DFT results

GGA-PBEsol gives GeO4Zr [P-4m2] (under an applied pressure of 4 GPa) a lattice constant a of 3.416 Å, a lattice constant c of 5.303 Å, a density of 6.114 g/cm³, a mean distance to the nearest neighbour of 1.945 Å and a mean distance from the Ge site to its 8 nearest neighbours of 2.145 Å.
GGA-PBEsol gives C7Si6Sn [R3m] a volume of 11.1 Å³ per atom.
PBE+D3(BJ) predicts that Se2Zr [P-3m1] (remark: doubtful) has a volume of 24.3 Å³ per atom.
GFN1-xTB (tight binding) gives C3Ge2Si5 [Imm2] (under an applied pressure of 3 GPa) (remark: doubtful: it relaxed to a cell whose proportions differ from the given one's by over 8%) a density of states within about 0.2 eV of the Fermi level of 0.248 states/eV per atom.
DFT-LDA gives a sheet of Hf2TeSeS2 a mean electron effective mass of 0.38 electron masses.
Experiment gives MoIr (Pmma) a band gap of 0 eV (a metal, no gap). RPBE predicts that MoIr [R-3m] has a calculated band gap of 0.00 eV.
When unstrained SZn (6H, P63mc) is measured, the band gap is 3.84 eV. HSE06@PBE predicts that 6H-SZn [P63mc] (uniaxial [0001] strain of -3%) has a calculated band gap of 3.14 eV.
GGA-PBEsol gives CoMnP [Pnma] a density of states within about 0.4 eV of the Fermi level of 0.541 states/eV per atom, a spin polarisation near the Fermi level of -15.53 % and a largest spin moment on one atom of 2.578 μB.
optB88-vdW predicts that Mo2S3Te5W2 [Pm] has a volume of 24.3 Å³ per atom.
As measured, unstrained Br6Cs2GeSn (alloy, Pm-3m) has a band gap of 1.9 eV (diffuse reflectance). PBEsol0 gives Br6Cs2GeSn [P4/mmm] (at the lattice parameters of Cs2SnGeI6) a calculated band gap of 2.25 eV.
MACE-MPA-0 (machine-learned potential) predicts that Co4Fe [I4/mmm] (uniaxial [100] strain of +1%) has a volume of 11.3 Å³ per atom.
rev-vdW-DF2 gives KNbO3 [Pm-3m] (uniaxial strain ∥ [111]: -2.4%, transverse dimensions constant) a calculated band gap of 1.42 eV.